Calculated properties

1. CrAsS4 in C2/m, started as C2/m (form 1): PBEsol+SOC maximum spin magnetic moment on a single atom 2.766 μ_B, largest orbital moment magnitude on any atom 0.021 μ_B
2. Al1 Cr2 O6 Sc1 in R3, +1.6% strain along [0001], no Poisson relaxation: HSE06 maximum spin magnetic moment on a single atom 2.628 μ_B
3. Br6 Cr1 Cs2 Li1 in P-3m1, up-up-down spin configuration: r²SCAN maximum spin magnetic moment on a single atom 2.936 μ_B, total energy with respect to the solution started from parallel spins -0.183 meV per Cr atom
4. Ba1 Ni1 O2 in P3_121, up-up-down spin configuration: mBEEF maximum spin magnetic moment on a single atom 1.532 μ_B
5. Ag2 Ga1 O4 V1 in C2/m: r²SCAN maximum spin magnetic moment on a single atom 1.744 μ_B
6. defect chalcopyrite MnGa2Se4, up-down-up-down spin configuration: GGA-PBEsol maximum spin magnetic moment on a single atom 4.150 μ_B, energy difference ΔE with respect to the FM-initialised solution -12.87 meV per Mn atom [measured: MnGa2Se4 (I-4): ordered moment 4.8 μB (for Mn, neutron powder diffraction at 4.2 and 3 K)]
7. Mg1 O5 V2 in Cmcm: HSE12 maximum spin magnetic moment on a single atom 1.039 μ_B
8. Cl6 Cr1 Rb1 V1 in P-31c: r²SCAN maximum spin magnetic moment on a single atom 3.119 μ_B, energy relative to the P312 ordering -0.040 meV atom⁻¹
9. Cr1 F6 Ni1 in R-3, under biaxial strain of -3% in the (0001) plane, other dimensions fixed: GGA-PBEsol maximum spin magnetic moment on a single atom 1.771 μ_B, energy relative to the unstrained structure 5.587 meV atom⁻¹, avg. in-plane stress (+ = tension) -2.938 GPa
10. Cs2KCrF6 in Fm-3m: LDA maximum spin magnetic moment on a single atom 2.745 μ_B
11. Hf2TiO5 in Cmc21: PBEsol+U maximum spin magnetic moment on a single atom 1.663 μ_B
12. Cr1 N5 Ti2 Zr2 in Cm, up-up-down spin configuration: r²SCAN maximum spin magnetic moment on a single atom 2.316 μ_B, total energy with respect to the solution started from parallel spins 79.53 meV per Cr atom
13. Al1 Ca2 Cr1 F10 in P-1, P = 3 GPa: AM05 maximum spin magnetic moment on a single atom 2.718 μ_B
14. Mo1 O6 V2 in P-31m: r²SCAN (remark: doubtful) maximum spin magnetic moment on a single atom 1.267 μ_B
15. Ba1 C2 Co1 O6 in R-3m, ferromagnetic order: PBEsol+SOC maximum spin magnetic moment on a single atom 2.580 μ_B, largest orbital moment magnitude on any atom 0.406 μ_B
16. Br3 Rb1 V1 in P6_3/mmc, uniaxially strained by -1.5% along [1-100]: r²SCAN maximum spin magnetic moment on a single atom 2.659 μ_B, energy relative to the unstrained structure 0.650 meV atom⁻¹, uniaxial stress (+ tensile, − compressive) -0.420 GPa [measured: unstrained Br3 Rb1 V1 (hexagonal, P63/mmc): ordered moment 1.5 μB (for V, extrapolated to 0 K)]